Benchmark for fluorite HfO2

Density: calculated: r2SCAN0 10.93 g/cm³; DFT (PBE) 10.65 g/cm³; r2SCAN meta-GGA 10.8 g/cm³; DFT-LDA 11.29 g/cm³; DFT (PBEsol) 11.05 g/cm³; r2SCAN+rVV10 10.88 g/cm³; HSE06 hybrid DFT 10.82 g/cm³ | expt.: 10.43 g/cm³ (cubic)
Volume: calculated: HSE06 hybrid DFT 10.77 Å³/atom; DFT (PBE) 10.93 Å³/atom; revPBE 11.17 Å³/atom; SevenNet-l3i5+D3(BJ) (machine-learned potential) 10.74 Å³/atom; vdW-DF-cx+U 10.63 Å³/atom; r2SCAN meta-GGA 10.66 Å³/atom; HSE12 10.73 Å³/atom; PET-OMat-S (machine-learned potential) 10.87 Å³/atom; PBE+SOC 10.88 Å³/atom; DFT (PBEsol) 10.58 Å³/atom; MS2 10.58 Å³/atom; HSEsol 10.55 Å³/atom; PBEsol+SOC 10.54 Å³/atom; DFT-LDA 10.35 Å³/atom | expt.: 11.15 Å³/atom (diffraction)
Lattice constant a: calculated: DFT (PBEsol) 5.021 Å; DFT (PBE) 5.081 Å; DFT-LDA 4.985 Å; r2SCAN meta-GGA 5.034 Å | expt.: 5.12 Å (fluorite); 5.125 Å (cubic); 5.08 Å (cubic fluorite); 5.11 Å (cubic)
Static dielectric constant: calculated: DFT (PBEsol) 33.77; DFT (PBE) 38.66; revPBE 44.36; r2SCAN meta-GGA 34.8 | expt.: 22 (single crystal, 298 K, stabilized with 15% yttria)